Computed values

Task: estimate the GGA-PBEsol result for N_{C} (site 1 of 2) in SiC (silicon carbide) (space group Cmc21) ((11-20)-oriented, in-plane biaxial strain of +2%, 1 of 16 sites doped).
Answer: cell length a 3.050 Å, unit-cell edge length b 5.441 Å, c 10.28 Å, mean distance between the dopant and its 4 nearest neighbours 1.943 Å and volume change per atom -0.377 %

Task: estimate the GGA-PBEsol result for ZrTiSi4 (space group Amm2).
Answer: cell length a 3.604 Å, unit-cell edge length b 3.593 Å and c 14.02 Å

Experimentally, RbLiO (Pnma) has a = 6.568, b = 3.518, c = 8.888 Å (diffraction, on the paper's own axes).
Q: What does GGA-PBEsol give for RbLiO (space group Pnma)?
A: The cell length a is 6.477 Å, the unit-cell edge length b is 3.497 Å, the c is 8.833 Å, the theoretical density is 3.599 g/cm³, the average distance from each atom to its closest neighbor is 2.205 Å and the average distance from Rb to its 18 nearest neighbors is 3.302 Å.

Task: estimate the GGA-PBE result for Cu5Zn2 (space group R-3m).
Answer: cell length a 2.623 Å and c 44.39 Å

Q: What does GGA-PBE give for Hg_{Al} (site 1 of 2) in NbNiAl2 (space group I-4m2) (on 1 of 18 sublattice sites)?
A: The cell length a is 3.842 Å, the c is 8.129 Å, the mean distance between the dopant and its 12 nearest neighbours is 2.818 Å and the volume change per atom is 1.164 %.

Task: estimate the r2SCAN+D3(BJ) result for P substituting for S (site 3 of 3) in HfTi4S3Se7 (space group P3m1) (11.1% P).
Answer: cell length a 3.548 Å, c 29.49 Å, mean distance between the dopant and its 3 nearest neighbours 2.418 Å and volume change per atom -0.997 %

As measured, SnO (P4/nmm) has a = 3.802, c = 4.836 Å (tetragonal) and a density of 6.45 g/cm³ (given as specific gravity).
Task: estimate the PBE+D3(BJ) result for α-tin monoxide.
Answer: cell length a 3.838 Å, c 4.747 Å, theoretical density 6.400 g/cm³, average distance from each atom to its closest neighbor 2.243 Å and average layer spacing d_avg 4.747 Å

Task: estimate the GGA-PBE result for Bi substituting for Sr in SrTiO3 (space group P4/mmm) (under +1% of biaxial strain in the (001) plane, 1 in 6).
Answer: cell length a 3.981 Å, c 3.892 Å, mean distance between the dopant and its 12 nearest neighbours 2.768 Å and volume change per atom -0.651 %